- CaPtPb2O6 [Cmmm], neutral Pb-site vacancy, 30-atom simulation cell, with respect to the elemental phases: PET-OMAD-S (machine-learned potential) E_form 5.2 eV
- weberite-type Ag2Te2O7: LDA D(E) averaged from about 0.4 eV below to about 0.4 eV above EF 0.328 states/eV per atom
- SnBiSe3 [P21/m]: PBEsol (remark: without LO-TO splitting) highest-frequency Γ mode without LO–TO splitting 196 1/cm
- ScNbGe [I4/mmm], neutral Sc-site vacancy, supercell size: 30 atoms: HSE06 D(E) averaged from about 0.4 eV below to about 0.4 eV above EF 0.629 states/eV per atom
- delta-AuSn [P63/mmc]: vdW-DF3-opt2 D(E) averaged from about 0.4 eV below to about 0.4 eV above EF 0.344 states/eV per atom
- β-barium orthotitanate, Hf at the Ti position, substituted fraction x = 1/4: r2SCAN+rVV10 (remark: doubtful: it includes the strain energy of another functional's geometry) substitution energy 0.4 eV
- AgZn5Ga4 [R-3m], neutral interstitial N atom, supercell size: 40 atoms: r2SCAN displacement d_max of the most displaced host atom 0.277 Å
- SrGeV2O8 [C2/m], (100) surface, 12.6 Å film: HSEsol calculated band-gap energy 2.4 eV
- Cd3S2Se [Fdd2], Cl at the Se position, substituted fraction x = 1/4: PBEsol+D3(BJ) (remark: doubtful: it includes the strain energy of another functional's geometry) substitution energy 0.4 eV
- Hf2Zr3C2N3(110) surface [I4/mmm], film thickness 6.9 Å: r2SCAN E_surf 1.7 J m⁻²
- TiRhCu2(100) surface [I4/mmm], film thickness 7.1 Å: rMS-RPBEl (remark: doubtful: it includes the strain energy of another functional's geometry) E_surf 2.2 J m⁻²
- calcium iodide (CaI2) [R-3m], S at the I position, substituted fraction x = 1/24: B1WC (remark: doubtful: differences from other cells or methods may come from unequal k-meshes, smearings or other settings) largest atomic spin magnetic moment 0.465 Bohr magnetons
- ScInGaAl2N5 [C2221]: PET-MAD-S 1.6 (machine-learned potential) formation energy from the elements -1.1 eV/atom
- CaMgCu [Pbcm], (100) surface, 5.7 Å film: HSEsol (remark: doubtful: it includes the strain energy of another functional's geometry) E_surf 0.7 J m⁻²
- Mo2VO6 [P42/mnm], neutral Mo-site vacancy, 36-atom simulation cell, with respect to the elemental phases: r2SCAN E_form 3.0 eV
- PdNb2Te5Se [Cm]: HISS D(E) averaged from about 0.4 eV below to about 0.4 eV above EF 0.158 states/eV per atom
- HSbS2 [P-1], neutral Sb vacancy, 32-atom cell: PBEsol+D3(BJ) calculated maximum bandgap in the neighbourhood of the Fermi energy 0.453 eV, calculated energy gap between occupied and unoccupied states 0.023 eV
- chromium diarsenide (CrAs2) [C2/m], (100) surface plane, film thickness 3.8 Å: PBEsol magnetization M 0.6 μB/atom
- Fr9Bi2Sb [Immm]: PET-MAD-S 1.6 (machine-learned potential) (remark: doubtful: it relaxed to a cell whose proportions differ from the given one's by over 8%) formation energy from the elements -0.3 eV/atom
- MnCuZn6 [P4/mmm], Cr at the Mn position, substituted fraction x = 1/4: r2SCAN (remark: doubtful) net spin magnetisation per cell 14.53 Bohr magnetons
- trirutile lithium hexafluorogermanate: PBEsol volume per atom 10 Å3/atom [observed: Li2GeF6 (P321): volume = 10.48 Å³/atom (diffraction)]
- Fe4Al3 [I4/mmm]: rev-vdW-DF2 (remark: doubtful: it includes the strain energy of another functional's geometry) formation energy from the elements -0.2 eV/atom
- Zn3HgS4 [P63mc]: HSE06 calculated band-gap energy 2.4 eV
- GaAlNP [Pmc21], C substituting for N, 1 in 8: WC (remark: doubtful: it includes the strain energy of another functional's geometry) substitution energy 2.7 eV